Experimentally, Sc2O3 (Ia-3) has a band gap of 6.3 eV. B-type scandium(III) oxide was studied in HISS, where its theoretical direct gap Eg,dir equals 6.406 eV.